DFT results

crystal & symmetry & system & functional & remark & result & measured \\
\hline
orthorhombic SrCdIn & Imm2 & - & HSE12s & - & density of states within about 0.4 eV of the Fermi level 0.366 states/eV per atom & - \\
tetragonal GdSc$_{4}$ & I4/mmm & - & PBEsol & - & density of states within about 0.4 eV of the Fermi level 1.709 states/eV per atom; largest spin moment on one atom 7.147 μB & - \\
monoclinic In$_{5}$GaN$_{2}$Bi$_{4}$ & C2 & - & PBEsol & doubtful & density of states within about 0.4 eV of the Fermi level 0.390 states/eV per atom & - \\
orthorhombic YAuCuIn & Imm2 & - & HSE12s & - & density of states within about 0.4 eV of the Fermi level 0.298 states/eV per atom & - \\
orthorhombic AlPt & Pmma & - & PBEsol & - & density of states within about 0.4 eV of the Fermi level 0.315 states/eV per atom; highest zone-centre vibration of the computed cell 301.4 cm⁻¹ & - \\
TiRh & Cmcm & on the lattice of VRh & r2SCAN+SOC & - & density of states within about 0.4 eV of the Fermi level 0.821 states/eV per atom & - \\
Ba8Sb3P & Amm2 & - & HSE06 & doubtful & density of states within about 0.4 eV of the Fermi level 0.404 states/eV per atom & - \\
Cu10SnGe & C2/m & at 6 GPa & HISS & - & density of states within about 0.4 eV of the Fermi level 0.198 states/eV per atom & - \\
rock-salt YS & Fm-3m & - & LDA & - & density of states within about 0.4 eV of the Fermi level 0.409 states/eV per atom; shear modulus (Hill average) 49.38 GPa; Young's modulus (Hill average) 129.0 GPa; elastic constant C11 284.3 GPa; elastic constant C12 24.56 GPa; elastic constant C44 22.34 GPa & shear modulus 48.88 GPa (NaCl type, polycrystal), Young's modulus 125.5 GPa (single crystal, isotropic average of ultrasonic single-crystal elastic constants), C11 250 GPa, C12 20 GPa, C44 30 GPa \\
monoclinic La$_{3}$Bi$_{6}$SbAs$_{2}$ & C2/m & biaxially strained by -1% in the (010) plane & MVS & - & density of states within about 0.4 eV of the Fermi level 0.526 states/eV per atom & - \\
monoclinic Ti$_{2}$Pt$_{2}$S$_{3}$Se$_{5}$ & Pm & +2.25% uniaxial deformation along [001] & optB88-vdW & - & density of states within about 0.4 eV of the Fermi level 0.252 states/eV per atom; energy relative to the unstrained cell 0.540 meV/atom; uniaxial stress, positive in tension 0.529 GPa & - \\
rhombohedral Mo$_{3}$AsP$_{2}$ & R32 & - & r²SCAN & - & density of states within about 0.4 eV of the Fermi level 0.413 states/eV per atom; shear modulus (Hill average) 132.8 GPa; Young's modulus (Hill average) 330.9 GPa; highest zone-centre vibration of the computed cell 382.8 cm⁻¹; energy of mixing from MoP and MoAs in the P-6m2 structure 19.16 meV/atom; Poisson's ratio (Hill average) 0.246 & - \\
Hf2Zr4B3C & C2 & - & HSE12s & - & density of states within about 0.4 eV of the Fermi level 0.415 states/eV per atom; energy of mixing from HfZr2C2 and HfZr2B2 in the Immm structure -2.733 meV/atom & - \\
tetragonal Ti$_{4}$Al$_{3}$Ag & I4/mmm & - & PBEsol & - & density of states within about 0.4 eV of the Fermi level 0.956 states/eV per atom; shear modulus (Hill average) 59.43 GPa; Young's modulus (Hill average) 153.7 GPa; highest zone-centre vibration of the computed cell 327.7 cm⁻¹; energy of mixing from TiAl and TiAg in the P4/mmm structure -16.79 meV/atom; Poisson's ratio (Hill average) 0.293 & - \\
NbW3 & P4/mmm & - & LDA & - & density of states within about 0.4 eV of the Fermi level 0.403 states/eV per atom & - \\
trigonal W$_{5}$AlN$_{6}$ & P3m1 & - & AM05 & - & density of states within about 0.4 eV of the Fermi level 0.558 states/eV per atom & - \\
rhombohedral B$_{7}$N$_{6}$Sb & R3m & - & PBEsol & - & density of states within about 0.4 eV of the Fermi level 0.066 states/eV per atom & - \\
Ti3TaSe6Te2 & P2/m & - & rev-vdW-DF2 & - & density of states within about 0.4 eV of the Fermi level 0.498 states/eV per atom & - \\
monoclinic PdTe$_{3}$Se$_{2}$ & P2/m & - & r²SCAN & - & density of states within about 0.4 eV of the Fermi level 0.373 states/eV per atom; highest zone-centre vibration of the computed cell 199.4 cm⁻¹ & - \\
orthorhombic RhCdIn & Imma & - & r²SCAN & - & density of states within about 0.4 eV of the Fermi level 0.334 states/eV per atom; highest zone-centre vibration of the computed cell 232.8 cm⁻¹ & - \\
tetragonal Y$_{2}$TiAlC & P4/mmm & - & r²SCAN & - & density of states within about 0.4 eV of the Fermi level 0.713 states/eV per atom & - \\
orthorhombic Mg$_{2}$InSc$_{3}$Cu$_{6}$ & Immm & - & optB88-vdW & - & density of states within about 0.4 eV of the Fermi level 0.578 states/eV per atom & - \\
orthorhombic Mg$_{2}$NiN$_{2}$ & Fmmm & - & LDA & - & density of states within about 0.4 eV of the Fermi level 0.522 states/eV per atom; largest spin moment on one atom 0.647 μB & - \\
monoclinic Ca$_{2}$Bi$_{3}$ & C2/m & - & HSE06 & - & density of states within about 0.4 eV of the Fermi level 0.325 states/eV per atom & - \\